Calculated properties

Calculations on Y_Bi in Bi2O9Si3 (space group P6_3/m) (1 of 4 replaced) with DFT-PBEsol yield a calculated widest gap near the Fermi level of 3.629 eV and a calculated gap between filled and empty levels of 3.629 eV.
Calculations on Ti_Sn in chalcopyrite CdP2Sn (1 of 8 replaced) with r2SCAN+D3(BJ)-ATM+SOC yield a calculated widest gap near the Fermi level of 1.125 eV and a calculated gap between filled and empty levels of 1.125 eV. In the lab, undoped CdP2Sn (I-42d) shows a band gap of 1.17 eV.
Calculations on a (110)-oriented surface of HfMgPdZr (space group P4mm) (6.9 Å thick film) with DFT-PBEsol yield a density of states within about 0.2 eV of the Fermi level of 0.999 states/eV per atom.
With DFT-r2SCAN, we obtain for Ga_Ni in O1-NiO2 (space group P-3m1) (1 of 9 replaced) a net spin moment of the cell of 1 μB and a largest spin moment on one atom of 0.151 μB.
Calculations on I_Te (site 1 of 3) in ordered MoSe1.25Te0.75 (space group P1) (1 of 6 replaced) with rVV10 (remark: doubtful: it relaxed to a cell whose proportions differ from the given one's by over 8%) yield a substitution energy of 0.55 eV.
With DFT-HSE06, we obtain for the (010) surface of Zr3TiVN5 (space group Imm2) (6.7 Å film) (remark: not the ground state) a calculated band gap of 0.00 eV.
With DFT-HSE06, we obtain for Bi2Te2Se (space group P21/m) a volume of 33.7 Å³/atom.
Calculations on V_Zr⁰ in InLiNiZr (space group F-43m) (32-atom supercell, referenced to the pure elements) with DFT-HSE06 (remark: doubtful: it includes the strain energy of another functional's geometry) yield a formation energy of 2.13 eV.
With DFT-PBEsol, we obtain for a (10-10)-oriented surface of Bi2PY3 (space group P-3m1) (14.6 Å thick film) a density of states within about 0.2 eV of the Fermi level of 0.402 states/eV per atom.
With HSE12, we obtain for a (001)-oriented surface of IrNi2 (space group I4/mmm) (10.3 Å thick film) a calculated band gap of 0.00 eV.
Calculations on As4Ni3PdY4 (space group Pmm2) with DFT-r2SCAN (remark: doubtful: the cell and its end members may not have kept one structure) yield an energy of mixing from YPdAs and YNiAs in the Pnma structure of 15.30 meV/atom.
With DFT-HSE06, we obtain for a sheet of HfNAt an ionization potential of 5.67 eV.
With DFT-HSE06, we obtain for Br substituting for N in AgBC4N4 (space group P-43m) (1 in 16) (remark: doubtful) a calculated widest gap near the Fermi level of 2.463 eV.
Calculations on a (101)-oriented surface of CuGaZr4 (space group P4/mcc) (4.1 Å thick film) with DFT-PBEsol yield a work function of 3.73 eV.
With DFT-PBEsol, we obtain for a neutral Sb vacancy in AuInSb (space group F-43m) (48-atom cell) a density of states within about 0.4 eV of the Fermi level of 0.484 states/eV per atom.
Calculations on Al substituting for Ge (site 2 of 2) in SnGeTe2 (space group Pm) (1 in 8) with DFT-HSE06 yield a calculated gap between filled and empty levels of 0.000 eV.
With DFT-HSE06, we obtain for Cd_Hg in AgHg2InTe4 (space group I-42m) (1 of 8 replaced) a substitution energy of -0.62 eV.
Calculations on Cl_Se in SSeTeZn3 (space group Imm2) (1 of 5 replaced) with DFT-HSE06 (remark: doubtful: it includes the strain energy of another functional's geometry) yield a substitution energy of 1.72 eV.
With DFT-r2SCAN, we obtain for Mn4Ga4AlIn3 (space group Imm2) (remark: not the ground state; doubtful) a formation energy of -0.08 eV/atom.
Calculations on Cu substituting for Cd in MgCdHg2Se4 (space group I-42m) (1 in 4) with PET-MAD-S 1.6 (machine-learned potential) yield a substitution energy of 1.38 eV.
Calculations on Y6AsSb5 (space group C2/m) with SevenNet-l3i5 (machine-learned potential) yield a shear modulus (Hill average) of 29.28 GPa, a Young's modulus (Hill average) of 75.94 GPa, a Poisson's ratio (Hill average) of 0.297, a longitudinal speed of sound in a polycrystal of 4.188 km/s, a transverse speed of sound in a polycrystal of 2.250 km/s and an elastic Debye temperature of 243.1 K.
With DFT-HSE06, we obtain for a (100)-oriented surface of IrLaOSb (space group P4/nmm) (10.5 Å thick film) (remark: doubtful) a work function of 3.59 eV.
Calculations on a (10-10)-oriented surface of Mg2Si (space group P-62m) (6.1 Å thick film) with rev-vdW-DF2 yield a work function of 4.08 eV.
Calculations on a neutral Ir vacancy in MnIrCoAl (space group F-43m) (32-atom cell, from the pure elements) with DFT-HSE06 (remark: doubtful: it includes the strain energy of another functional's geometry) yield a formation energy of 2.32 eV.
With DFT-PBEsol, we obtain for a (11-20) film of CuNbPt (with a thickness of about 9 Å) a lattice constant a of 2.706 Å, a lattice constant b of 7.481 Å, a mean distance to the nearest neighbour of 2.564 Å and a height between the outermost atoms of 6.799 Å.
With mTASK, we obtain for a (110)-oriented surface of Ga4Pt2Y3 (space group C2/m) (7.9 Å thick film) a density of states within about 0.2 eV of the Fermi level of 0.461 states/eV per atom.
Calculations on CMgN2 (space group R-3m) with PBEsol+SOC yield a calculated widest gap near the Fermi level of 3.685 eV and a calculated gap between filled and empty levels of 3.685 eV.
With DFT-PBEsol, we obtain for Sc2SbTe (space group R-3m) a density of states within about 0.4 eV of the Fermi level of 0.513 states/eV per atom.
Calculations on a (100)-oriented surface of AsPt3Y (space group I4mm) (10.0 Å thick film) with HISS (remark: doubtful: it includes the strain energy of another functional's geometry) yield a surface energy of 1.56 J/m2.
Calculations on Cl_Te in TeTi3 (space group P1) (1 of 8 replaced) with r2SCAN+SOC yield a density of states within about 0.4 eV of the Fermi level of 0.797 states/eV per atom.
Calculations on a (100)-oriented surface of ordered Sr0.2Ca0.8S (space group C2/m) (11.6 Å thick film) with DFT-r2SCAN yield an electron affinity of 2.78 eV.
With DFT-r2SCAN, we obtain for a (001)-oriented surface of PtSbTe (space group P2_13) (6.5 Å thick film) (remark: doubtful: the cells may differ in a second way, such as a distortion that only some of them made, so their differences needn't come from the stated change) a density of states within about 0.2 eV of the Fermi level of 0.820 states/eV per atom.